## BaMg2In2 (I4/mmm), with the lattice vectors of BaMg2Au2
DFT-HSE06 results
lowest zone-centre optic mode frequency (negative when imaginary): 88.12 1/cm

## CaP2O6 (C2/m)
optPBE-vdW results
cell volume per atom: 14 Å3/atom
experimental value: CaP2O6 (Cc): volume 13.07 Å³/atom (296 K, diffraction)

## SnGe7Si4 (P3m1)
GFN1-xTB (tight binding) results
polycrystalline shear modulus in the Voigt-Reuss-Hill approximation: 27.67 GPa
E_VRH: 73.40 GPa
C11: 106.6 GPa
C12: 54.51 GPa
C13: 44.21 GPa
C33: 136.4 GPa

## Rb2GeF4Br2 (I4/mmm), under biaxial strain of +0.75% in the (100) plane
PBEsol+D3(BJ) results
calculated band gap: 3.8 eV

## AlVO4 (F-43m)
BLYP results
lowest zone-centre optic mode frequency (negative when imaginary): 25.83 1/cm

## Sc2CuIn (P4/mmm), with the lattice vectors of Sc2AuIn
SG4 results
density of electronic states g(E) within roughly 0.2 eV on either side of the Fermi level: 0.884 states/eV per atom
average electron speed at the Fermi level: 2.994 10⁵ m/s

## In2Ga2AlSb5 (Imm2)
DFT-PBEsol results
Debye temperature from elastic constants: 230.9 K

## BaAl2S4 (I422)
MACE-MPA-0+D3(BJ) (machine-learned potential) results
cell volume per atom: 25 Å3/atom

## CaVZnF6 (P312), +2.4% biaxial strain in the (0001) plane
CAM-B3LYP results
total magnetic moment per atom: 0.3 μ_B/atom

## CaN2Cl2 (C2/m), under biaxial strain of +2.4% in the (001) plane
optB86b-vdW results
calculated smallest valence-to-conduction band gap at the same k-point: 5.384 eV

## Ag4Br2I3Cl3 (Cm)
HISS results
density of electronic states g(E) within roughly 0.4 eV on either side of the Fermi level: 0.487 states/eV per atom

## Al8PAs6Sb (R3m)
PET-OMat-S (machine-learned potential) results
lowest zone-centre optic mode frequency (negative when imaginary): 34.02 1/cm
average lattice thermal conductivity at room temperature: 27.32 W/m-K
κ_L (⊥ c, 300 K): 33.33 W/m-K
κ_L along the c axis at room temperature: 15.30 W/m-K
direction-averaged lattice contribution to the thermal conductivity at room temperature with every element isotopically pure: 27.43 W/m-K

## AlB2-type ScB2
DFT-HSE06 results
density of electronic states g(E) within roughly 0.4 eV on either side of the Fermi level: 0.221 states/eV per atom

## 9R-BaSiO3, under biaxial strain of +1.2% in the (11-20) plane
DFT-r2SCAN results
remark: without LO-TO splitting
highest-frequency Γ mode without LO–TO splitting: 784 1/cm

## KSr3Zn2 (P4mm)
DFT-r2SCAN results
theoretical density: 3.024 g/cc
mean NN distance: 3.381 angstrom
a-axis lattice constant: 3.990 angstrom
cell parameter along the c axis: 14.93 angstrom
avg. NN distance at the K site (9 neighbors): 3.842 angstrom

## CaSn2Sb (P4/mmm)
DFT-r2SCAN results
a-axis lattice constant: 4.641 angstrom
cell parameter along the c axis: 5.025 angstrom
theoretical density: 6.126 g/cc
mean NN distance: 3.281 angstrom